Calculated properties

Within DFT-r2SCAN, BaZn$_{2}$O$_{3}$ [Cmc2$_{1}$] is found to have a static dielectric constant ε$_{0}$ of 13.
Within r²SCANh, Ag2MgSiS4 [Pc] is found to have a static dielectric constant ε$_{0}$ of 7.
chalcopyrite ZnSiP$_{2}$ was studied in r²SCANh, where its static dielectric constant ε$_{0}$ equals 11. In the lab, ZnSiP2 (I-42d) shows a static permittivity of 11.52 (average over crystal directions).
Sr$_{4}$Ti$_{5}$Si$_{4}$O$_{22}$ [C2/m] was studied in r²SCANh, where its static dielectric constant ε$_{0}$ equals 20.
Within DFT-r2SCAN, CsK$_{2}$Ho(PO$_{4}$)$_{2}$ [P$\bar{3}$m1] is found to have a static dielectric constant ε$_{0}$ of 8.
xenotime-type DyAsO$_{4}$ was studied in r²SCANh, where its static dielectric constant ε$_{0}$ equals 9.
Within DFT-r2SCAN, HfSi2O6 [C2/c] is found to have a static dielectric constant ε$_{0}$ of 8.
Within DFT-r2SCAN, SrZnO$_{2}$ [Pnma] is found to have a static dielectric constant ε$_{0}$ of 13.
Within r²SCAN, with HSE06's ε∞, LiCa2FeN2 [P42/mnm] is found to have a static dielectric constant ε$_{0}$ of 16.
olivine Mg$_{2}$SiO$_{4}$ was studied in r²SCAN+U, where its static dielectric constant ε$_{0}$ equals 7. As measured, it has a static permittivity of 6.22 (forsterite, 298 K).
Ag2ZnSiO4 [Pc] was studied in DFT-HSE06, where its static dielectric constant ε$_{0}$ equals 9.
Within r²SCANh, TlBiO$_{3}$ [R3c] is found to have a static dielectric constant ε$_{0}$ of 27.
Fe$_{7}$Ti$_{5}$O$_{18}$ [P1] was studied in r²SCAN+U+rVV10, with HSE06's ε∞, where its static dielectric constant ε$_{0}$ equals 22.
Within r²SCANh, Ag$_{2}$HgSiSeS$_{3}$ [Cm] is found to have a static dielectric constant ε$_{0}$ of 13.
Li4TiO4 [Cmcm] was studied in r²SCAN+rVV10, where its static dielectric constant ε$_{0}$ equals 8.
Within r²SCANh, Ba$_{3}$Lu$_{2}$O$_{6}$ [I4/mmm] is found to have a static dielectric constant ε$_{0}$ of 23.
Within r²SCANh, SrMg$_{3}$GeN$_{4}$ [Cm] is found to have a static dielectric constant ε$_{0}$ of 14.
Within r²SCANh, LuZnGaO$_{4}$ [R3m] is found to have a static dielectric constant ε$_{0}$ of 12.
double perovskite Ba$_{2}$ErSbO$_{6}$ was studied in r²SCAN0, where its static dielectric constant ε$_{0}$ equals 19.
Within DFT-r2SCAN, ZrSn$_{2}$O$_{6}$ [P$\bar{3}$1m] is found to have a static dielectric constant ε$_{0}$ of 18.
Within r²SCANh, InP is found to have a static dielectric constant ε$_{0}$ of 12. When it is measured, the static permittivity is 12.5 (300 K, semi-insulating, microwave transmission interference).
Ba$_{2}$V$_{2}$O$_{7}$ [P$\bar{1}$] was studied in DFT-r2SCAN, where its static dielectric constant ε$_{0}$ equals 10. When Ba2V2O7 (P-1) is measured, the static permittivity is 7 (ceramic, at microwave frequency).